Hg2Ta2SeS3 (Pc, #7), wavelength: 1016, thickness: 10 by r2SCAN+rVV10 → CIELAB a* 3, color coordinate b* -8, CIELAB chroma C*ab 9, total solar absorptance of a smooth, flat surface 62 %, luminous transmittance in daylight (10 nm film) 68 %, width of the photon-energy range with indefinite permittivity 0.54 eV
RbScSn2O6 (C2/m, #12) by r2SCAN+rVV10 → G-modulus 39.8 GPa, Young's modulus 103 GPa
nickel dihydroxide (Ni(OH)2) (P-3m1, #164) by r²SCAN → largest site-resolved magnetic moment 1.68 μ_B, magnetic polarization J 0.00 T, min(E_non-FM) − EFM -2 meV per magnetic atom [experiment: ordered moment = 2 μB (beta, brucite type, powder, for Ni, neutron diffraction)]
LiC5O4N2H3·H2O (P1, #1) by HSE06+D3 → volume 9.5 Å³ per atom [experiment: volume = 9.52 Å³/atom (110 K, diffraction)]